First-principles data

Pb2SnSe2Te (space group P-3m1), +4.5% biaxial strain in the (10-10) plane, other dimensions held
functional: r²SCAN
mean nearest-neighbor separation: 3.135 angstrom
min. Te–1NN distance: 3.299 angstrom
longest Te bond length in the first coordination shell: 3.339 angstrom

Ba3MgO (space group Pm-3m)
functional: SOGGA
ν_VRH: 0.306
longitudinal wave velocity of the polycrystalline aggregate: 3.225 km/s
transverse acoustic velocity v_T in polycrystalline form: 1.704 km/s
Debye temperature from elastic constants: 176.9 K

ordered AgAlSeTe0.5S0.5 (space group P1), at 6 GPa
functional: r²SCAN
remark: without LO-TO splitting
highest-frequency Γ mode without LO–TO splitting: 461 cm⁻¹

CuAl3N2S2 (space group P-4m2)
functional: HISS
remark: doubtful
harmonic average of the effective mass of holes over crystal directions: 1.079 m_e

Y3Ru2Au (space group P4/mmm)
functional: GGA-PBEsol
isotropic shear modulus μ (Hill approximation): 44.24 GPa
aggregate Young's modulus Y (VRH): 117.4 GPa
elastic modulus C11: 199.3 GPa
elastic modulus C12: 55.24 GPa
elastic modulus C13: 87.70 GPa
elastic modulus C33: 158.7 GPa

CoNi2Si6 (space group P-3m1)
functional: LDA
remark: doubtful: it includes the strain energy of another functional's geometry
E_f: -0.54 eV per atom

Ti3Ta2NbCu3Ru3 (space group Cmm2)
functional: vdW-DF3-opt1
density of states within about 0.4 eV of the Fermi energy: 0.702 states/eV per atom

RuAl2 (space group Fddd)
functional: GGA-PBEsol
isotropic shear modulus μ (Hill approximation): 110.0 GPa
aggregate Young's modulus Y (VRH): 274.2 GPa
ν_VRH: 0.246
longitudinal wave velocity of the polycrystalline aggregate: 7.224 km/s
transverse acoustic velocity v_T in polycrystalline form: 4.191 km/s
Debye temperature from elastic constants: 578.6 K
expt.: Debye temperature 520 K (orthorhombic TiSi2 type, ceramic, from elastic constants, ultrasonic pulse echo)